DFT results

G0W0@r²SCAN predicts that AlRhO3 in P63/mmc has a minimum direct band gap E_g (G0W0 on r2SCAN) of 3.56 eV and a direct QP gap minus fundamental QP gap (G_0W_0 from r2SCAN) of 0.07 eV. DD-RSH-CAM with spin-orbit coupling predicts that ordered GeTe0.5Se0.5 in No. 8 has a theoretical excess of the smallest direct bandgap over the fundamental bandgap at the DD-RSH-CAM level of 0.06 eV. r2SCAN gives A15 Ta3Si in No. 223 a magnetic moment of 0.00 μB per atom. r2SCAN gives MoReB2 (molybdenum rhenium boride) in No. 38 a mass density of 12.46 g/cm3, a decomposition energy ΔE_d (compound minus competing phases) of 130 meV/atom, an energy of cohesion of 6.70 eV atom⁻¹ and a density of states at the Fermi energy of 0.42 per eV per atom. the Bethe-Salpeter equation (on r²SCAN's bands) gives ordered K0.5Na0.5H in No. 166 a lowest singlet exciton binding energy from the Bethe–Salpeter equation of 1.111 eV, an energy of the first bright exciton relative to the lowest singlet exciton of 0.000 meV, an energy difference ΔE between the first non-dark singlet state and the lowest singlet state of 0.000 meV, a total oscillator strength of the lowest bright exciton of 11.32 per nm³, an oscillator strength of the first bright exciton along its strongest polarization direction of 17.0 per nm³ and a singlet–triplet exchange splitting of the lowest exciton of 393.2 meV. r²SCAN+rVV10 predicts that KH3ClF3 in No. 146 has a V/N of 15.6 Å^3/atom. PBEsol predicts that YCuSi (yttrium copper silicide) in No. 194 has an Allen–Dynes logarithmic average frequency of 17.0 meV and a λ⟨ω²⟩ of 150 meV². isotropic Eliashberg theory in PBEsol gives thorium monoarsenide in No. 225 a T_c (isotropic Migdal–Eliashberg) of 0.0 K. r2SCAN gives Zr3SiC2 in No. 194 a phonon-limited resistivity at room temperature along the most conductive direction (r2SCAN) of 30.24 micro-ohm cm, a ratio of the largest to the smallest principal resistivity calculated with r2SCAN of 1.18, a r2SCAN electron-phonon resistivity at 77 K in the Ziman approximation of 5.36 micro-ohm cm, a temperature coefficient of the phonon-limited resistivity at room temperature of 0.38 % per K, a r2SCAN Drude scattering time τ at room temperature of 7.4 fs and an intraband plasma energy at the r2SCAN level of 4.55 eV. r²SCAN+rVV10 gives wurtzite-stannite Cu2CdGeS4 in Pmn21 a static relative permittivity of 10.1. r²SCAN+rVV10, from the optical spectrum predicts that Na2Hg3PbBi4 intermetallic in No. 123 has a ħω_p (Drude) of 5.89 eV. HSE06 predicts that ZrIBr in No. 62 has a theoretical direct gap E_g^dir of 0.93 eV. r2SCAN predicts that Si3O4NF in No. 8 has a bulk modulus K of 57 GPa. r2SCAN gives Mg3In2N4 (magnesium indium nitride) in No. 164 an ε_elec from r2SCAN of 7.00. r2SCAN gives RbSbF4 in No. 11 a magnetic moment of 0.00 μB per atom. r2SCAN gives barium magnesium carbonate in No. 167 an enthalpy of formation of -2.33 eV atom⁻¹. As measured, it has a formation enthalpy of -2351 kJ/mol (298.15 K, temperature dependence of the solubility product). r2SCAN gives NdScO3 in Pnma (remark: without LO-TO splitting) a highest Γ-point phonon frequency of 669 cm-1. As measured, NdScO3 (Pnma) has a highest zone-centre phonon of 667 cm⁻¹ (295 K, polarized Raman). r2SCAN gives Li15Cu8Si8 (lithium copper silicide) in No. 166 a magnetic moment of 0.00 μB per atom. r2SCAN predicts that magnesium imide in No. 156 has a mass density of 2.34 g/cm3 and an energy of cohesion of 3.48 eV atom⁻¹. r2SCAN gives TlCuO (thallium copper oxide) in No. 119 a magnetic moment of 0.00 μB per atom. r²SCAN+rVV10 gives Rb2AuRhF6 (rubidium gold rhodium fluoride) in No. 225 a magnetic moment of 0.00 μB per atom. r²SCAN+rVV10 gives CuSeCl7 in No. 1 an enthalpy of formation of -0.52 eV atom⁻¹. HSE06 predicts that Nb3O2Cl5 in No. 58 has a theoretical band gap of 1.76 eV. r²SCAN+rVV10 gives LiIn3Bi in P4mm a magnetic moment of 0.00 μB per atom.